{"formula": "PbSn2ZnSe4", "sg": "P2/m", "xc": "r²SCAN", "cell volume per atom [Å³ per atom]": 25.7}
{"formula": "Au6Si", "sg": "P4/mmm", "xc": "r²SCAN", "cell volume per atom [Å³ per atom]": 17.6}
{"formula": "Cr3Ge", "sg": "Fm-3m", "case": "(111)-plane biaxial strain: -1%", "xc": "PET-OMat-S (machine-learned potential)", "cell volume per atom [Å³ per atom]": 12.6}
{"formula": "D022 Al3V", "xc": "r²SCAN-L", "cell volume per atom [Å³ per atom]": 14.3}
{"formula": "TaCo2", "sg": "Fd-3m", "xc": "MS0", "remark": "doubtful", "cell volume per atom [Å³ per atom]": 12.6, "experimental value": "volume 12.59 Å³/atom (diffraction)"}
{"formula": "PbIrZr", "sg": "P-62m", "xc": "HSE", "cell volume per atom [Å³ per atom]": 19.8}
{"formula": "Co6PdPt5", "sg": "Immm", "case": "(001)-plane biaxial strain: +1.6%", "xc": "r²SCAN", "cell volume per atom [Å³ per atom]": 13.4}
{"formula": "Ga2In3As3Sb2", "sg": "Imm2", "xc": "GGA-PBEsol", "cell volume per atom [Å³ per atom]": 28.4}